Experimentally, Ta2C (P-3m1) has a formation enthalpy of -210 kJ/mol (298.15 K). Calculations on α-ditantalum carbide with RPA@r2SCAN yield a formation energy per atom of -0.70 eV per atom.

With DFT-LDA, we obtain for Ru4As6BiP [Cm] (remark: doubtful: it includes the strain energy of another functional's geometry) a formation energy per atom of -0.28 eV per atom.

Calculations on HfSi₅C₆ [R3] (+3% biaxial strain in the (0001) plane) with DFT (r2SCAN) yield a length of lattice vector a of 5.696 Å, a c of 14.92 Å, a crystal density of 4.646 g cm⁻³, a mean nearest-neighbour (NN) spacing of 1.921 Å, a minimum first-shell coordination distance d_min of Si of 1.879 Å and a longest Si–neighbour distance in the first coordination sphere of 2.062 Å.

As measured, LuTaO4 (P2/c) has a volume of 11.92 Å³/atom (diffraction). Calculations on M'-lutetium orthotantalate [P2/c] with DFT (r2SCAN) yield a V/N of 12.0 A^3/atom.